Sr₂N in R-3m was studied in PET-OMAD-S (machine-learned potential), where its volume per atom equals 31 Å³/atom. Experimentally, unstrained Ir (Fm-3m) has a band gap of 0 eV (a metal, no gap). Within AM05+SOC, hcp Ir ((0001) biaxial strain, ε = -1%) is found to have a computed bandgap of 0.0 eV.